Task: estimate the PBEsol on HSE06 bands with spin–orbit coupling result for InGaSSe (R3m, rhombohedral) (-3% biaxial strain parallel to (0001)).
Answer: μ_n (directional avg., T = 300 K) 115.0 cm²/Vs, μ_n (∥ strain plane, avg., 300 K) 108.3 cm²/Vs, cross-plane electron mobility (normal to the strained plane, 300 K) 128.4 cm²/Vs, μ_h (300 K, directional average) 65.69 cm²/Vs, hole mobility at 300 K averaged over directions in the strained plane 98.33 cm²/Vs and μ_h (300 K, perpendicular to the strained plane) 0.410 cm²/Vs

Task: estimate the PBEsol on HSE06 bands with spin–orbit coupling result for ordered Sn₀.₂₅Si₀.₇₅ (P-4m2, tetragonal) (at a pressure of 0.5 GPa) (remark: doubtful).
Answer: μ_n (directional avg., T = 300 K) 1910 cm²/Vs, μ_n (⊥ c, T = 300 K) 1326 cm²/Vs, electron mobility (∥ c, 300 K) 3077 cm²/Vs, μ_h (300 K, directional average) 3421 cm²/Vs, basal-plane μ_p at 300 K 3448 cm²/Vs and hole mobility along the c axis at 300 K 3369 cm²/Vs

Q: What does PBEsol on HSE06 bands with spin–orbit coupling give for YScIn₂N₄ (Pmm2, orthorhombic) (-3% uniaxial deformation along [001])?
A: The μ_n (directional avg., T = 300 K) is 453.5 cm²/Vs, the μ_e along the stress axis at 300 K is 588.3 cm²/Vs, the average μ_e perpendicular to the stress direction at T = 300 K is 386.1 cm²/Vs, the μ_h (300 K, directional average) is 79.91 cm²/Vs, the μ_h along the stress axis at 300 K is 130.0 cm²/Vs and the mean hole mobility transverse to the applied stress at 300 K is 54.87 cm²/Vs.

Task: estimate the PBEsol on HSE06 bands with spin–orbit coupling result for wurtzite BAs (P63mc).
Answer: μ_n (directional avg., T = 300 K) 570.4 cm²/Vs, μ_n (⊥ c, T = 300 K) 763.8 cm²/Vs, electron mobility (∥ c, 300 K) 183.7 cm²/Vs, μ_e along the stress axis at 300 K 183.7 cm²/Vs and average μ_e perpendicular to the stress direction at T = 300 K 763.8 cm²/Vs

Q: What does PBEsol on HSE06 bands with spin–orbit coupling give for Li₄BaSb₂ (R-3m, rhombohedral)?
A: The μ_n (directional avg., T = 300 K) is 75.18 cm²/Vs, the μ_n (⊥ c, T = 300 K) is 69.63 cm²/Vs, the electron mobility (∥ c, 300 K) is 86.29 cm²/Vs, the μ_h (300 K, directional average) is 109.5 cm²/Vs, the basal-plane μ_p at 300 K is 137.8 cm²/Vs and the hole mobility along the c axis at 300 K is 52.97 cm²/Vs.

Q: What does PBEsol on HSE06 bands with spin–orbit coupling give for GeSi7 (P-43m) (+2.4% uniaxial strain along [111]) (remark: doubtful)?
A: The μ_n (directional avg., T = 300 K) is 1670 cm²/Vs, the μ_e along the stress axis at 300 K is 2659 cm²/Vs, the average μ_e perpendicular to the stress direction at T = 300 K is 1176 cm²/Vs, the μ_h (300 K, directional average) is 1208 cm²/Vs, the μ_h along the stress axis at 300 K is 428.0 cm²/Vs and the mean hole mobility transverse to the applied stress at 300 K is 1597 cm²/Vs.

Q: What does PBEsol on HSE06 bands with spin–orbit coupling give for magnesium sulfide (P4₂/mnm, tetragonal)?
A: The μ_n (directional avg., T = 300 K) is 224.0 cm²/Vs, the μ_n (⊥ c, T = 300 K) is 213.7 cm²/Vs and the electron mobility (∥ c, 300 K) is 244.7 cm²/Vs.

Task: estimate the PBEsol on HSE06 bands with spin–orbit coupling result for zinc-blende CdS (F-43m) (-2% uniaxial strain along [110]).
Answer: μ_n (directional avg., T = 300 K) 421.4 cm²/Vs, μ_e along the stress axis at 300 K 410.2 cm²/Vs, average μ_e perpendicular to the stress direction at T = 300 K 426.9 cm²/Vs, μ_h (300 K, directional average) 44.62 cm²/Vs, μ_h along the stress axis at 300 K 82.64 cm²/Vs and mean hole mobility transverse to the applied stress at 300 K 25.61 cm²/Vs
As measured, unstrained CdS (P63mc) has a hole mobility of 0.005 m²/(V s) (300 K, pure). As measured, unstrained CdS (sphalerite, F-43m) has an electron mobility of 20 cm²/(V s).

Task: estimate the PBEsol on HSE06 bands with spin–orbit coupling result for SrPbS₂ (R-3m, rhombohedral).
Answer: μ_n (directional avg., T = 300 K) 80.14 cm²/Vs, μ_n (⊥ c, T = 300 K) 94.70 cm²/Vs, electron mobility (∥ c, 300 K) 51.03 cm²/Vs, μ_h (300 K, directional average) 56.48 cm²/Vs, basal-plane μ_p at 300 K 54.28 cm²/Vs and hole mobility along the c axis at 300 K 60.87 cm²/Vs

Q: What does PBEsol on HSE06 bands with spin–orbit coupling give for ordered Hf₀.₅Zr₀.₅S₂ (C2/m, monoclinic) (-1.5% uniaxial deformation along [010])?
A: The μ_n (directional avg., T = 300 K) is 54.15 cm²/Vs, the μ_e along the stress axis at 300 K is 82.36 cm²/Vs, the average μ_e perpendicular to the stress direction at T = 300 K is 40.04 cm²/Vs, the μ_h (300 K, directional average) is 29.89 cm²/Vs, the μ_h along the stress axis at 300 K is 40.26 cm²/Vs and the mean hole mobility transverse to the applied stress at 300 K is 24.70 cm²/Vs.

Q: What does PBEsol on HSE06 bands with spin–orbit coupling give for Sc₂InN₃ (P-3m1, trigonal) (-1.2% biaxial strain parallel to (0001))?
A: The μ_n (directional avg., T = 300 K) is 228.5 cm²/Vs, the μ_n (∥ strain plane, avg., 300 K) is 242.0 cm²/Vs, the cross-plane electron mobility (normal to the strained plane, 300 K) is 201.3 cm²/Vs, the μ_h (300 K, directional average) is 264.8 cm²/Vs, the hole mobility at 300 K averaged over directions in the strained plane is 337.7 cm²/Vs and the μ_h (300 K, perpendicular to the strained plane) is 118.9 cm²/Vs.

Task: estimate the PBEsol on HSE06 bands with spin–orbit coupling result for AlBN₂ (Pmc2₁, orthorhombic) (+1% biaxial strain parallel to (001)).
Answer: μ_n (directional avg., T = 300 K) 88.83 cm²/Vs, μ_n (∥ strain plane, avg., 300 K) 118.0 cm²/Vs, cross-plane electron mobility (normal to the strained plane, 300 K) 30.58 cm²/Vs, μ_h (300 K, directional average) 45.46 cm²/Vs, hole mobility at 300 K averaged over directions in the strained plane 57.66 cm²/Vs and μ_h (300 K, perpendicular to the strained plane) 21.05 cm²/Vs

Task: estimate the PBEsol on HSE06 bands with spin–orbit coupling result for InGa₂N₃ (I-4m2, tetragonal) (+1.5% uniaxial deformation along [001]).
Answer: μ_n (directional avg., T = 300 K) 2331 cm²/Vs, μ_e along the stress axis at 300 K 2397 cm²/Vs, average μ_e perpendicular to the stress direction at T = 300 K 2298 cm²/Vs, μ_h (300 K, directional average) 114.4 cm²/Vs, μ_h along the stress axis at 300 K 101.8 cm²/Vs and mean hole mobility transverse to the applied stress at 300 K 120.7 cm²/Vs
Experiment gives InGa2N3 (alloy, P63mc) an electron mobility of 65 cm²/(V s) (film, doped, 300 nm, 1.7e+19 carriers per cm³, along c, 295 K, Hall mobility, mid-infrared optical Hall effect).

Task: estimate the PBEsol on HSE06 bands with spin–orbit coupling result for AgAlS2 (R-3m).
Answer: μ_n (directional avg., T = 300 K) 218.2 cm²/Vs, μ_n (⊥ c, T = 300 K) 217.3 cm²/Vs, electron mobility (∥ c, 300 K) 219.9 cm²/Vs, μ_n (∥ strain plane, avg., 300 K) 217.3 cm²/Vs, cross-plane electron mobility (normal to the strained plane, 300 K) 219.9 cm²/Vs and μ_h (300 K, directional average) 34.48 cm²/Vs

Q: What does PBEsol on HSE06 bands with spin–orbit coupling give for K2PdS2 (Immm)?
A: The μ_n (directional avg., T = 300 K) is 13.23 cm²/Vs.

Q: What does PBEsol on HSE06 bands with spin–orbit coupling give for aluminum nitride (P4₂/mnm, tetragonal)?
A: The μ_n (directional avg., T = 300 K) is 1080 cm²/Vs, the μ_n (⊥ c, T = 300 K) is 1070 cm²/Vs, the electron mobility (∥ c, 300 K) is 1099 cm²/Vs, the μ_h (300 K, directional average) is 69.67 cm²/Vs, the basal-plane μ_p at 300 K is 87.14 cm²/Vs and the hole mobility along the c axis at 300 K is 34.74 cm²/Vs.
In the lab, AlN (P63mc) shows an electron mobility of 426 cm²/(V s). In the lab, AlN (wurtzite, P63mc) shows a hole mobility of 14 cm²/(V s) (300 K, intrinsic) and a hole mobility of 14 cm²/(V s) (highest value).

Task: estimate the PBEsol on HSE06 bands with spin–orbit coupling result for ScAl3N4 (Amm2) (at 2 GPa).
Answer: μ_n (directional avg., T = 300 K) 363.3 cm²/Vs

Q: What does PBEsol on HSE06 bands with spin–orbit coupling give for TiSi3C4 (P3m1)?
A: The μ_n (directional avg., T = 300 K) is 131.1 cm²/Vs, the μ_n (⊥ c, T = 300 K) is 196.4 cm²/Vs, the electron mobility (∥ c, 300 K) is 0.528 cm²/Vs, the μ_h (300 K, directional average) is 79.81 cm²/Vs, the basal-plane μ_p at 300 K is 110.6 cm²/Vs and the hole mobility along the c axis at 300 K is 18.22 cm²/Vs.

Task: estimate the PBEsol on HSE06 bands with spin–orbit coupling result for tin monosulfide (Cmc2₁, orthorhombic) (-1.5% biaxial strain parallel to (001)).
Answer: μ_n (directional avg., T = 300 K) 207.8 cm²/Vs, μ_n (∥ strain plane, avg., 300 K) 229.1 cm²/Vs, cross-plane electron mobility (normal to the strained plane, 300 K) 165.4 cm²/Vs, μ_h (300 K, directional average) 143.8 cm²/Vs, hole mobility at 300 K averaged over directions in the strained plane 100.5 cm²/Vs and μ_h (300 K, perpendicular to the strained plane) 230.4 cm²/Vs
Experimentally, SnS (Pnma) has an electron mobility of 8.3 cm²/(V s) (polycrystal, n-type, grain-boundary scattering present). Experimentally, unstrained SnS (orthorhombic, distorted NaCl, Pnma) has a hole mobility of 90 cm²/(V s) (300 K).

Task: estimate the PBEsol on HSE06 bands with spin–orbit coupling result for YSc₂InN₄ (Pmm2, orthorhombic) (-2% biaxial strain parallel to (010)).
Answer: μ_n (directional avg., T = 300 K) 305.2 cm²/Vs, μ_n (∥ strain plane, avg., 300 K) 380.8 cm²/Vs, cross-plane electron mobility (normal to the strained plane, 300 K) 154.1 cm²/Vs, μ_h (300 K, directional average) 150.4 cm²/Vs, hole mobility at 300 K averaged over directions in the strained plane 204.1 cm²/Vs and μ_h (300 K, perpendicular to the strained plane) 42.93 cm²/Vs

Task: estimate the PBEsol on HSE06 bands with spin–orbit coupling result for SnZnS₂ (R3m, rhombohedral) (-0.75% biaxial strain parallel to (0001)).
Answer: μ_n (directional avg., T = 300 K) 16.14 cm²/Vs, μ_n (∥ strain plane, avg., 300 K) 20.84 cm²/Vs, cross-plane electron mobility (normal to the strained plane, 300 K) 6.747 cm²/Vs, μ_h (300 K, directional average) 37.95 cm²/Vs, hole mobility at 300 K averaged over directions in the strained plane 15.60 cm²/Vs and μ_h (300 K, perpendicular to the strained plane) 82.67 cm²/Vs

Task: estimate the PBEsol on HSE06 bands with spin–orbit coupling result for tetragonal SrC2 (I4/mmm) (-4.5% biaxial strain in the (001) plane).
Answer: μ_n (directional avg., T = 300 K) 56.35 cm²/Vs, μ_n (∥ strain plane, avg., 300 K) 51.56 cm²/Vs and cross-plane electron mobility (normal to the strained plane, 300 K) 65.94 cm²/Vs

Task: estimate the PBEsol on HSE06 bands with spin–orbit coupling result for 2H-tungsten diselenide (P6₃/mmc, hexagonal).
Answer: μ_n (directional avg., T = 300 K) 194.7 cm²/Vs, μ_n (⊥ c, T = 300 K) 193.9 cm²/Vs, electron mobility (∥ c, 300 K) 196.2 cm²/Vs, μ_h (300 K, directional average) 399.3 cm²/Vs, basal-plane μ_p at 300 K 454.4 cm²/Vs and hole mobility along the c axis at 300 K 289.0 cm²/Vs
Experiment gives it an electron mobility of 100 cm²/(V s), an electron mobility of 100 cm²/(V s) (2H, in the basal plane, Hall mobility, n-type), a hole mobility of 80 cm²/(V s) and a hole mobility of 178 cm²/(V s) (4.3e+16 carriers per cm³, in the basal plane, 295 K, Hall mobility, van der Pauw Hall effect).

Q: What does PBEsol on HSE06 bands with spin–orbit coupling give for CdInPS (R3m)?
A: The μ_n (directional avg., T = 300 K) is 1203 cm²/Vs, the μ_n (⊥ c, T = 300 K) is 1217 cm²/Vs, the electron mobility (∥ c, 300 K) is 1174 cm²/Vs, the μ_h (300 K, directional average) is 98.88 cm²/Vs, the basal-plane μ_p at 300 K is 134.1 cm²/Vs and the hole mobility along the c axis at 300 K is 28.41 cm²/Vs.

Q: What does PBEsol on HSE06 bands with spin–orbit coupling give for ordered Ga₀.₅Al₀.₅P (P-4m2, tetragonal) (shear strain of +2.25% between the [100] and [001] directions)?
A: The μ_n (directional avg., T = 300 K) is 254.4 cm²/Vs and the μ_h (300 K, directional average) is 225.6 cm²/Vs.

Task: estimate the PBEsol on HSE06 bands with spin–orbit coupling result for ordered BeS₀.₅Se₀.₅ (P-4m2, tetragonal) (+1.6% uniaxial deformation along [110]) (remark: doubtful).
Answer: μ_n (directional avg., T = 300 K) 589.7 cm²/Vs, μ_e along the stress axis at 300 K 565.5 cm²/Vs, average μ_e perpendicular to the stress direction at T = 300 K 601.9 cm²/Vs, μ_h (300 K, directional average) 230.0 cm²/Vs, μ_h along the stress axis at 300 K 226.7 cm²/Vs and mean hole mobility transverse to the applied stress at 300 K 231.7 cm²/Vs

Q: What does PBEsol on HSE06 bands with spin–orbit coupling give for orthorhombic SiS2 (Ibam) (-2.25% uniaxial strain along [010])?
A: The μ_n (directional avg., T = 300 K) is 80.44 cm²/Vs, the μ_e along the stress axis at 300 K is 85.37 cm²/Vs, the average μ_e perpendicular to the stress direction at T = 300 K is 77.97 cm²/Vs, the μ_h (300 K, directional average) is 29.38 cm²/Vs, the μ_h along the stress axis at 300 K is 10.95 cm²/Vs and the mean hole mobility transverse to the applied stress at 300 K is 38.60 cm²/Vs.

Q: What does PBEsol on HSE06 bands with spin–orbit coupling give for β-gallium nitride?
A: The μ_n (directional avg., T = 300 K) is 2089 cm²/Vs, the μ_n (∥ strain plane, avg., 300 K) is 2089 cm²/Vs, the cross-plane electron mobility (normal to the strained plane, 300 K) is 2089 cm²/Vs, the μ_h (300 K, directional average) is 93.95 cm²/Vs, the hole mobility at 300 K averaged over directions in the strained plane is 93.95 cm²/Vs and the μ_h (300 K, perpendicular to the strained plane) is 93.95 cm²/Vs.
In experiments on it, the electron mobility is 760 cm²/(V s) (β, 300 K) and the hole mobility is 350 cm²/(V s) (zincblende).

Task: estimate the PBEsol on HSE06 bands with spin–orbit coupling result for LiHfRhPb (F-43m, cubic).
Answer: μ_n (directional avg., T = 300 K) 12.34 cm²/Vs and μ_h (300 K, directional average) 82.74 cm²/Vs

Task: estimate the PBEsol on HSE06 bands with spin–orbit coupling result for Al3As2Sb (P3m1).
Answer: μ_n (directional avg., T = 300 K) 381.6 cm²/Vs, μ_n (⊥ c, T = 300 K) 387.8 cm²/Vs, electron mobility (∥ c, 300 K) 369.1 cm²/Vs, μ_h (300 K, directional average) 307.4 cm²/Vs, basal-plane μ_p at 300 K 448.7 cm²/Vs and hole mobility along the c axis at 300 K 24.59 cm²/Vs

Q: What does PBEsol on HSE06 bands with spin–orbit coupling give for ordered Sc₀.₅Al₀.₅N (Pmmn, orthorhombic)?
A: The μ_n (directional avg., T = 300 K) is 201.2 cm²/Vs, the μ_e along the stress axis at 300 K is 200.4 cm²/Vs, the average μ_e perpendicular to the stress direction at T = 300 K is 201.6 cm²/Vs, the μ_h (300 K, directional average) is 152.1 cm²/Vs, the μ_h along the stress axis at 300 K is 113.2 cm²/Vs and the mean hole mobility transverse to the applied stress at 300 K is 171.5 cm²/Vs.

Task: estimate the PBEsol on HSE06 bands with spin–orbit coupling result for LiBiS₂ (R-3m, rhombohedral) (-1.5% biaxial strain parallel to (0001)).
Answer: μ_n (directional avg., T = 300 K) 72.75 cm²/Vs, μ_n (∥ strain plane, avg., 300 K) 96.47 cm²/Vs, cross-plane electron mobility (normal to the strained plane, 300 K) 25.30 cm²/Vs, μ_h (300 K, directional average) 27.09 cm²/Vs, hole mobility at 300 K averaged over directions in the strained plane 20.06 cm²/Vs and μ_h (300 K, perpendicular to the strained plane) 41.14 cm²/Vs